Simulation summary

* NbAg₃O₄ in #15: DFT (PBE) reciprocal of the direction-averaged inverse hole effective mass 1.571 m₀
* rock-salt InP in Fm-3m, (110) surface, 5.8 Å film: rSCAN density of states N(E) averaged over approximately EF ± 0.2 eV 0.560 states/eV per atom
* SrCl₂ in #58, Br(Cl), 1 in 16: HSE06@PBE calculated maximum gap around the Fermi energy 6.381 eV, calculated electronic gap between occupied and empty levels 6.381 eV [measured: undoped SrCl2 (Fm-3m): band gap = 7.5 eV (Cl K and L2)]
* ZnLi, (001)-oriented film, about 7 Å thick: DFT-LDA unit-cell parameter a 4.204 Å, mean NN distance 2.551 Å, distance between the outermost atomic planes 6.603 Å
* vacancy-ordered double perovskite ZrCs₂Cl₆: r2SCAN meta-GGA atomic volume 32.2 Å3/atom [measured: volume = 31.50 Å³/atom (diffraction)]
* Cs₂S₃ in #36, (100) facet, 11.7 Å film: vdW-DF-C09 ionization energy 3.83 eV
* Ga₂CO in #156, (112̄0) facet, 10.0 Å film: r2SCAN meta-GGA (remark: doubtful) density of states N(E) averaged over approximately EF ± 0.2 eV 0.061 states/eV per atom
* Zn₅S₃SeTe in #44, (100) facet, 3.9 Å film: PET-OMat-S (machine-learned potential) specific surface energy 0.24 J/m^2